EAM (force field) gives tetragonal AgCo (P4/nmm) an average volume per atom of 14.2 Å^3/atom.
GGA-PBEsol gives Co2Ge (Pnma) (spins ferromagnetic) a DOS within ~0.4 eV of EF of 1.114 states/eV per atom, a spin polarization near EF of -14.96 % and a largest on-site spin moment of 0.518 Bohr magnetons.
rev-vdW-DF2+SOC predicts that tetragonal Au5Co (P4/mmm) has a DOS within ~0.2 eV of EF of 0.713 states/eV per atom, a largest on-site spin moment of 1.716 Bohr magnetons and a maximum absolute m_orb over all atomic sites of 0.061 Bohr magnetons.
MACE-MPA-0+D3(BJ) (machine-learned potential) predicts that SrTiP2O8 (P-3m1) has a formation enthalpy of -2.90 eV atom⁻¹.
LDA predicts that hexagonal Pt2Ge3 (P63/mmc) has a formation enthalpy of -0.34 eV atom⁻¹.
MACE-MPA-0+D3(BJ) (machine-learned potential) predicts that C4H9NO4Se (Pc) has a formation enthalpy of -0.73 eV atom⁻¹.
AM05 gives monoclinic W2V2C3 (C2/m) (on the lattice of V2Cr2C3) a DOS within ~0.2 eV of EF of 0.501 states/eV per atom.
r²SCAN gives B2 AlPd (Pm-3m) (-0.5% uniaxial strain along [111]) a DOS within ~0.2 eV of EF of 0.298 states/eV per atom, a mean magnitude of the group velocity on the Fermi surface of 11.02 10⁵ m/s, a strain energy of 0.276 meV/atom and an applied uniaxial stress (σ > 0 for tension) of -1.260 GPa.
CAM-B3LYP predicts that C5H4N2O3S2 (P-1) (-3.6% biaxial strain in the (001) plane) has a calculated min. direct gap of 6.092 eV.
r²SCAN+rVV10 predicts that cubic triiron silicide (Fe3Si) (Fm-3m) has a net spin moment of 1.64 μB per atom. In experiments on Fe3Si (Fm-3m), the saturation moment per atom is 1.2 μB (saturation magnetization).
GGA-PBEsol gives trigonal B2Al2NP3 (P3m1) an incompressibility of 124 GPa.
HSE gives orthorhombic strontium stannate (SrSnO3) (Imma) (-1% biaxial strain in the (100) plane) a cell parameter a of 5.757 Å, a unit cell dimension b of 7.970 Å, a lattice constant c of 5.699 Å, a ρ of 6.460 g/cm^3, an average nearest-neighbor distance of 2.130 Å and a distance from oxygen to the closest atom in its first coordination shell of 2.037 Å. Experimentally, unstrained SrSnO3 (orthorhombic, Pnma) has a density of 6.56 g/cm³ (powder, X-ray density).
r²SCAN predicts that cubic SnTa3 (Pm-3n) (+1% biaxial strain in the (110) plane) has a DOS within ~0.2 eV of EF of 1.019 states/eV per atom, a strain energy of 1.836 meV/atom and an average in-plane normal stress (+ tensile, − compressive) of 1.803 GPa.
rVV10 predicts that trigonal VHf2S2Se4 (P-3m1) (+1.6% uniaxial strain along [0001]) has a net spin moment of 0.12 μB per atom.
GGA-PBEsol predicts that cubic Au2Ge (Fm-3m) has a formation enthalpy of 0.06 eV atom⁻¹.
GW (G0W0@PBE) predicts that cubic InIr2Sc (Fm-3m) has a DOS within ~0.2 eV of EF of 0.148 states/eV per atom.
rev-vdW-DF2 predicts that ZrPtSe2Te2 (Cm) has a formation enthalpy of -0.72 eV atom⁻¹.
CAM-B3LYP gives rhombohedral InZnPSe (R3m) a calculated band-gap energy of 4.28 eV.
GGA-PBEsol predicts that trigonal NiTi2F9 (P-3m1) (remark: doubtful) has a DOS within ~0.4 eV of EF of 0.697 states/eV per atom and a spin polarization near EF of 1.30 %.
SevenNet-l3i5 (machine-learned potential) predicts that orthorhombic MoTiTa2Si4 (Pmm2) (+0.5% uniaxial strain along [010]) has an average volume per atom of 15.6 Å^3/atom.
r²SCAN gives triclinic Ga2ZnS2TeSe (P1) (+0.8% uniaxial strain along [001]) a median photon energy of the optical transitions of 5.530 eV, a strain energy of 0.338 meV/atom and an applied uniaxial stress (σ > 0 for tension) of 0.629 GPa.
GGA-PBEsol gives VRhAuZn (I-4m2) (on the lattice of TaRhAuZn) a net spin moment of 0.31 μB per atom.
MEAM (force field) gives FeCo7 (Fm-3m) an average volume per atom of 11.2 Å^3/atom.
GGA-PBEsol predicts that tetragonal Ga2NiCo2IrFe2 (P-4m2) has a C13 of 204.0 GPa, a C33 of 257.8 GPa, a C44 of 127.8 GPa, a largest on-site spin moment of 2.802 Bohr magnetons, a VRH Poisson's ratio of 0.338 and a longitudinal wave velocity of the polycrystalline aggregate of 5.421 km s⁻¹.
PET-MAD-S 1.6 (machine-learned potential) predicts that monoclinic Ag3Au8 (C2/m) has a formation enthalpy of -0.03 eV atom⁻¹.
r²SCAN gives rhombohedral SnNi6Ca2C (R-3m) a formation enthalpy of -0.22 eV atom⁻¹.
r²SCAN gives monoclinic MgO4 (P2/m) an average volume per atom of 11.2 Å^3/atom.
MEAM (force field) predicts that rhombohedral Ni3Fe2Mn2 (R3m) (at 5 GPa) has an average volume per atom of 11.3 Å^3/atom.
r²SCAN predicts that cubic FeCaSrRaS6 (F-43m) has a formation enthalpy of -1.31 eV atom⁻¹.
TM gives monoclinic Cu2Ag3Ir2 (C2/m) (on the lattice of Co2Ag3Cu2) a calculated band-gap energy of 0.00 eV.
HSE predicts that CoPdO2 delafossite (+1.5% shear strain between [1-100] and [0001]) has a DOS within ~0.2 eV of EF of 0.077 states/eV per atom, a strain energy of 0.491 meV/atom and a τ of 1.032 GPa.
r²SCAN0 predicts that Ba2LaRuO6 (R-3) (+1.6% uniaxial strain along [1-100]) has a largest on-site spin moment of 2.271 Bohr magnetons. As measured, unstrained Ba2LaRuO6 (P-1) has an ordered moment of 1.96 μB (powder, for Ru, neutron diffraction).